LDA predicts that monoclinic TaNiSi (C2/m) has a density of states within about 0.2 eV of the Fermi level of 0.457 states/eV per atom. PBEsol predicts that cubic YPd₄Ag (F4̄3m) has a density of states within about 0.2 eV of the Fermi level of 0.780 states/eV per atom, a shear modulus (Hill average) of 61.34 GPa, a Young's modulus (Hill average) of 161.9 GPa, an elastic constant C11 of 215.8 GPa, an elastic constant C12 of 116.2 GPa and an elastic constant C44 of 70.54 GPa. TM gives monoclinic GaAgTe₄ (P2/m) (at 1 GPa) a density of states within about 0.2 eV of the Fermi level of 0.444 states/eV per atom. SOGGA gives CuAl2-type iron hemiboride a density of states within about 0.2 eV of the Fermi level of 0.838 states/eV per atom, a spin polarisation near the Fermi level of -10.19 % and a largest spin moment on one atom of 1.671 μB. Experiment gives it an ordered moment of 1.9 μB (tetragonal CuAl2-type, for Fe). r2SCAN+rVV10 predicts that tetragonal Nb₂PtNi (I4/mmm) has a density of states within about 0.2 eV of the Fermi level of 0.698 states/eV per atom, a mean Fermi velocity of 5.177 10⁵ m/s, a Drude plasma energy (mean over directions) of 6.448 eV, a Drude plasma energy (in the basal plane) of 6.574 eV, a Drude plasma energy (along c) of 6.189 eV and a resistivity times mean free path, ρλ (mean over directions) of 7.625 10⁻¹⁶ Ω m². PBEsol predicts that monoclinic CoAgTe₄ (P2/m) (at 0.5 GPa) has a density of states within about 0.2 eV of the Fermi level of 0.546 states/eV per atom. HSE06+D3(BJ) predicts that 2H-tantalum(IV) sulfide (-1.5% biaxial strain in the (0001) plane) has a density of states within about 0.2 eV of the Fermi level of 0.577 states/eV per atom, an energy relative to the unstrained cell of 7.772 meV/atom and a mean in-plane stress, positive in tension of -4.742 GPa. rev-vdW-DF2 gives TaNb4 (I4/mmm) (on the lattice of TaMo4) a density of states within about 0.2 eV of the Fermi level of 1.318 states/eV per atom. PBEsol predicts that tetragonal KNaTl₂Si₂ (P4mm) (remark: doubtful) has a density of states within about 0.2 eV of the Fermi level of 0.266 states/eV per atom. vdW-DF3-opt2 gives rock-salt indium(III) arsenide (Fm3̄m) a density of states within about 0.2 eV of the Fermi level of 0.593 states/eV per atom and a mean Fermi velocity of 8.321 10⁵ m/s. PBEsol predicts that PdNiP (P-62m) has a density of states within about 0.2 eV of the Fermi level of 0.636 states/eV per atom. GAM predicts that tetragonal BaRuP (P4/nmm) (on the lattice of SrRuP) has a density of states within about 0.2 eV of the Fermi level of 0.708 states/eV per atom. SCAN gives La4SnGe3 (Cm) (-2% biaxial strain in the (010) plane) a density of states within about 0.2 eV of the Fermi level of 0.837 states/eV per atom. LDA predicts that rhombohedral ordered ScSe₀.₅S₀.₅ (R3̄m) has a density of states within about 0.2 eV of the Fermi level of 0.481 states/eV per atom and a mean Fermi velocity of 4.434 10⁵ m/s. HSE06 gives orthorhombic Mo₂RhCo (Pmmm) (+2.4% uniaxial strain along [001]) a density of states within about 0.2 eV of the Fermi level of 0.395 states/eV per atom, a mean Fermi velocity of 6.826 10⁵ m/s, an energy relative to the unstrained cell of 11.05 meV/atom and a uniaxial stress, positive in tension of 10.75 GPa. MS-B86bl predicts that V6B3C (Amm2) has a density of states within about 0.2 eV of the Fermi level of 0.306 states/eV per atom. vdW-DF2 gives orthorhombic NbCuNi₆ (Cmmm) a density of states within about 0.2 eV of the Fermi level of 0.999 states/eV per atom. r2SCAN+D3(BJ) predicts that Hf2TaSe3Te3 (P3m1) has a density of states within about 0.2 eV of the Fermi level of 0.392 states/eV per atom. HISS+SOC predicts that tetragonal vanadium digermanide (VGe₂) (I4/mmm) has a density of states within about 0.2 eV of the Fermi level of 0.293 states/eV per atom and a mean Fermi velocity of 6.958 10⁵ m/s. HSE12 gives trigonal HfV₂SiC₄ (P3m1) (on the lattice of HfCr2SiC4) a density of states within about 0.2 eV of the Fermi level of 0.264 states/eV per atom. HSE06 predicts that cubic HfPtNiZn (F4̄3m) (+2% biaxial strain in the (111) plane) has a density of states within about 0.2 eV of the Fermi level of 0.457 states/eV per atom, a mean Fermi velocity of 6.400 10⁵ m/s, an energy relative to the unstrained cell of 10.70 meV/atom and a mean in-plane stress, positive in tension of 5.270 GPa. r2SCAN+rVV10 gives hexagonal Zr₅Zn (P6̄2m) a density of states within about 0.2 eV of the Fermi level of 0.848 states/eV per atom. r2SCAN+SOC gives rhombohedral BaRhAg₂ (R3̄m) a density of states within about 0.2 eV of the Fermi level of 0.490 states/eV per atom and a mean Fermi velocity of 5.122 10⁵ m/s. MS-PBEl predicts that tetragonal ScNb₂Mn₃ (P4/mmm) (remark: doubtful: it relaxed to a cell whose proportions differ from the given one's by over 8%) has a density of states within about 0.2 eV of the Fermi level of 0.970 states/eV per atom, a spin polarisation near the Fermi level of -38.24 % and a largest spin moment on one atom of 3.030 μB.